Formula, Space group, System, experiment, Functional, Result
RaSr2O3, P-3m1, -, -, r2SCAN meta-GGA, maximum directional lattice thermal conductivity at 300 K from the Boltzmann transport equation with r2SCAN 2.93 W/(m·K)
CaGa2O4, P2_1/m, -, -, r2SCAN meta-GGA, maximum directional lattice thermal conductivity at 300 K from the Boltzmann transport equation with r2SCAN 12.07 W/(m·K)
B20 RuGe, P213, -, -, r2SCAN meta-GGA, maximum directional lattice thermal conductivity at 300 K from the Boltzmann transport equation with r2SCAN 8.95 W/(m·K)
scheelite-type ZrGeO4, -, temperature: 300, -, r2SCAN meta-GGA, "maximum directional lattice thermal conductivity at 300 K from the Boltzmann transport equation with r2SCAN 14.97 W/(m·K); average LTC at 300 K excluding isotope scattering, from r2SCAN Boltzmann transport calculations 13.41 W/(m·K); four-phonon (4ph) share of scattering among the phonons responsible for heat transport at 300 K from the Peierls–Boltzmann equation in r2SCAN 1.9 %; phonon mean free path at 50% cumulative lattice thermal conductivity at 300 K (BTE, r2SCAN) 32.0 nm; r2SCAN-BTE κ_l ∥ a at 300 K 14.97 W/(m·K); b-axis κ_l at T = 300 K obtained by solving the BTE with the r²SCAN functional 14.97 W/(m·K)"
ZnIn2O4, P4_122, temperature: 300, -, r2SCAN meta-GGA, "maximum directional lattice thermal conductivity at 300 K from the Boltzmann transport equation with r2SCAN 10.44 W/(m·K); average LTC at 300 K excluding isotope scattering, from r2SCAN Boltzmann transport calculations 9.79 W/(m·K); four-phonon (4ph) share of scattering among the phonons responsible for heat transport at 300 K from the Peierls–Boltzmann equation in r2SCAN 5.2 %; phonon mean free path at 50% cumulative lattice thermal conductivity at 300 K (BTE, r2SCAN) 156.5 nm; r2SCAN-BTE κ_l ∥ a at 300 K 9.41 W/(m·K); b-axis κ_l at T = 300 K obtained by solving the BTE with the r²SCAN functional 9.41 W/(m·K)"
Ga2Si2O7, P2_1/c, -, -, r2SCAN meta-GGA, maximum directional lattice thermal conductivity at 300 K from the Boltzmann transport equation with r2SCAN 11.51 W/(m·K); increase in κ_L from natural abundance to isotopically pure at 300 K in r2SCAN 0.53 %
corundum-type Mg4Ta2O9, -, -, -, r2SCAN meta-GGA, maximum directional lattice thermal conductivity at 300 K from the Boltzmann transport equation with r2SCAN 8.20 W/(m·K)
wurtzite MgTe, -, -, -, r2SCAN+rVV10, maximum directional lattice thermal conductivity at 300 K from the Boltzmann transport equation with r2SCAN 15.10 W/(m·K)
ordered Mg0.8Cd0.2Se, R3m, -, -, r2SCAN+rVV10, maximum directional lattice thermal conductivity at 300 K from the Boltzmann transport equation with r2SCAN 10.40 W/(m·K)
GaN, -, -, -, r2SCAN meta-GGA, maximum directional lattice thermal conductivity at 300 K from the Boltzmann transport equation with r2SCAN 231.70 W/(m·K)
Zn2SiTe4, Pnma, "temperature: 300, grain: 20", -, r2SCAN meta-GGA, "maximum directional lattice thermal conductivity at 300 K from the Boltzmann transport equation with r2SCAN 1.90 W/(m·K); average LTC at 300 K excluding isotope scattering, from r2SCAN Boltzmann transport calculations 1.72 W/(m·K); four-phonon (4ph) share of scattering among the phonons responsible for heat transport at 300 K from the Peierls–Boltzmann equation in r2SCAN 9.7 %; phonon mean free path at 50% cumulative lattice thermal conductivity at 300 K (BTE, r2SCAN) 52.6 nm; r2SCAN-BTE κ_l ∥ a at 300 K 1.41 W/(m·K); b-axis κ_l at T = 300 K obtained by solving the BTE with the r²SCAN functional 1.74 W/(m·K)"
MgGa2SiN4, I-42m, -, -, r2SCAN meta-GGA, maximum directional lattice thermal conductivity at 300 K from the Boltzmann transport equation with r2SCAN 88.95 W/(m·K)
NdHfSbO6, P312, -, -, r2SCAN meta-GGA, maximum directional lattice thermal conductivity at 300 K from the Boltzmann transport equation with r2SCAN 7.69 W/(m·K)
Al4GeO8, C2/m, -, -, r2SCAN meta-GGA, maximum directional lattice thermal conductivity at 300 K from the Boltzmann transport equation with r2SCAN 41.34 W/(m·K)
Bi4O7, P-1, -, -, r2SCAN+rVV10, maximum directional lattice thermal conductivity at 300 K from the Boltzmann transport equation with r2SCAN 1.66 W/(m·K)
CuCdGaS3, Cm, -, -, r2SCAN meta-GGA, maximum directional lattice thermal conductivity at 300 K from the Boltzmann transport equation with r2SCAN 7.25 W/(m·K)
MgBeSi2P4, I-4, -, -, r2SCAN meta-GGA, maximum directional lattice thermal conductivity at 300 K from the Boltzmann transport equation with r2SCAN 37.16 W/(m·K)
La3AgSnS7, P6_3, -, -, r2SCAN+rVV10, maximum directional lattice thermal conductivity at 300 K from the Boltzmann transport equation with r2SCAN 2.84 W/(m·K)
CsAgZrTe3, P2_1/m, -, -, r2SCAN+rVV10, maximum directional lattice thermal conductivity at 300 K from the Boltzmann transport equation with r2SCAN 1.54 W/(m·K)
Ag2GaAlTe4, I-4, -, -, r2SCAN meta-GGA, maximum directional lattice thermal conductivity at 300 K from the Boltzmann transport equation with r2SCAN 1.67 W/(m·K)
Ga2SnTe, I-42d, -, -, r2SCAN+rVV10, maximum directional lattice thermal conductivity at 300 K from the Boltzmann transport equation with r2SCAN 9.71 W/(m·K)
Sr6Y2Al4O15, C2, -, -, r2SCAN meta-GGA, maximum directional lattice thermal conductivity at 300 K from the Boltzmann transport equation with r2SCAN 1.29 W/(m·K)
CaCd2Se3, Imm2, -, -, r2SCAN+rVV10, maximum directional lattice thermal conductivity at 300 K from the Boltzmann transport equation with r2SCAN 2.94 W/(m·K)
ordered Mg0.75Zn0.25Te, P-43m, "temperature: 300, grain: 1000", -, r2SCAN+rVV10, "maximum directional lattice thermal conductivity at 300 K from the Boltzmann transport equation with r2SCAN 11.03 W/(m·K); average LTC at 300 K excluding isotope scattering, from r2SCAN Boltzmann transport calculations 11.46 W/(m·K); four-phonon (4ph) share of scattering among the phonons responsible for heat transport at 300 K from the Peierls–Boltzmann equation in r2SCAN 18.8 %; phonon mean free path at 50% cumulative lattice thermal conductivity at 300 K (BTE, r2SCAN) 193.1 nm; r2SCAN-BTE κ_l ∥ a at 300 K 11.03 W/(m·K); b-axis κ_l at T = 300 K obtained by solving the BTE with the r²SCAN functional 11.03 W/(m·K)"
MgHg2CdS4, I-42m, -, -, r2SCAN meta-GGA, maximum directional lattice thermal conductivity at 300 K from the Boltzmann transport equation with r2SCAN 1.25 W/(m·K)
GeSi2Se6, C2/c, -, -, r2SCAN+rVV10, maximum directional lattice thermal conductivity at 300 K from the Boltzmann transport equation with r2SCAN 2.13 W/(m·K)
ZnBeTe2, I-42d, temperature: 300, -, r2SCAN+rVV10, "maximum directional lattice thermal conductivity at 300 K from the Boltzmann transport equation with r2SCAN 17.23 W/(m·K); average LTC at 300 K excluding isotope scattering, from r2SCAN Boltzmann transport calculations 17.80 W/(m·K); four-phonon (4ph) share of scattering among the phonons responsible for heat transport at 300 K from the Peierls–Boltzmann equation in r2SCAN 9.4 %; phonon mean free path at 50% cumulative lattice thermal conductivity at 300 K (BTE, r2SCAN) 204.5 nm; r2SCAN-BTE κ_l ∥ a at 300 K 17.23 W/(m·K); b-axis κ_l at T = 300 K obtained by solving the BTE with the r²SCAN functional 17.23 W/(m·K)"
Al2SiTe, I-42d, -, -, r2SCAN+rVV10, maximum directional lattice thermal conductivity at 300 K from the Boltzmann transport equation with r2SCAN 16.66 W/(m·K)
InGeTe3, R-3, temperature: 300, "thermal conductivity 1.083 W/(m K) (polycrystal, 300 K, less the electrons' part, total conductivity less the Wiedemann-Franz electronic part)", r2SCAN+rVV10, "maximum directional lattice thermal conductivity at 300 K from the Boltzmann transport equation with r2SCAN 2.26 W/(m·K); average LTC at 300 K excluding isotope scattering, from r2SCAN Boltzmann transport calculations 1.76 W/(m·K); four-phonon (4ph) share of scattering among the phonons responsible for heat transport at 300 K from the Peierls–Boltzmann equation in r2SCAN 6.1 %; phonon mean free path at 50% cumulative lattice thermal conductivity at 300 K (BTE, r2SCAN) 36.2 nm; r2SCAN-BTE κ_l ∥ a at 300 K 2.26 W/(m·K); b-axis κ_l at T = 300 K obtained by solving the BTE with the r²SCAN functional 2.26 W/(m·K)"
Zn2SiO5, Imm2, -, -, r2SCAN meta-GGA, maximum directional lattice thermal conductivity at 300 K from the Boltzmann transport equation with r2SCAN 7.49 W/(m·K)
PbSn3O8, Immm, -, -, r2SCAN meta-GGA, maximum directional lattice thermal conductivity at 300 K from the Boltzmann transport equation with r2SCAN 31.11 W/(m·K)
Mg2GeSiN4, Pmn2_1, -, -, r2SCAN meta-GGA, maximum directional lattice thermal conductivity at 300 K from the Boltzmann transport equation with r2SCAN 74.98 W/(m·K)